DFT results

Crystal	Space group	Case	Method	Remark	Result	lab value
WGeO4	Pnna	-0.5% biaxial strain in the (010) plane	PBE	-	energy relative to the unstrained cell 0.488 meV/atom; mean in-plane stress, positive in tension -0.811 GPa	-
L10 NiCu	-	biaxial ε_∥ = +3%, (100) plane	EAM (force field)	without LO-TO splitting	highest zone-center phonon 246 cm⁻¹	-
ordered In0.5Al0.5N	Pmc2_1, No. 26	biaxial ε_∥ = +2.4%, (001) plane	PBE	without LO-TO splitting	highest zone-center phonon 675 cm⁻¹	-
TaWSe3Te	P3m1, No. 156	-	r2SCAN+rVV10	-	volume 22.8 Å³ per atom	-
MnSiF6	P4/mmm, No. 123	-	LDA	-	volume 13.7 Å³ per atom	-
Mg2CdCaSe4 (magnesium cadmium calcium selenide)	Cm, No. 8	biaxial ε_∥ = +2%, (001) plane	HSE06@PBE	-	theoretical band gap 2.66 eV	-
high quartz (SiO2)	-	biaxial ε_∥ = -1.6%, (0001) plane	Vashishta (force field)	without LO-TO splitting	highest zone-center phonon 616 cm⁻¹	unstrained SiO2 (rutile (stishovite), P42/mnm): highest zone-centre phonon = 967 cm⁻¹ (Raman scattering)
TaP (tantalum phosphide)	Fm-3m, No. 225	-	RPBE	without LO-TO splitting	highest zone-center phonon 250 cm⁻¹	TaP (non-centrosymmetric body-centred tetragonal (NbAs type), I41md): highest zone-centre phonon = 410.9 cm⁻¹ (single crystal, 300 K, polarized micro-Raman)
magnesite (MgCO3)	R-3c	+1.2% uniaxial strain along [11-20]	PET-OMat-S (machine-learned potential)	-	energy relative to the unstrained cell 0.935 meV/atom; uniaxial stress, positive in tension 2.502 GPa	-
B2 NiAl	-	-2% uniaxial deformation along [111]	LDA	-	lowest optical phonon at the zone centre (negative if imaginary) 314.0 cm⁻¹	-
Bi6Te5Se	P3m1, No. 156	biaxial ε_∥ = -3%, (0001) plane	PBE+D3(BJ)	doubtful: the gap is so narrow that the bands may be crossed or inverted	theoretical smallest direct gap 0.155 eV	-
HfTa5N6 (hafnium tantalum nitride)	P-6m2, No. 187	-	PET-OMat-S (machine-learned potential)	-	volume 10.9 Å³ per atom	-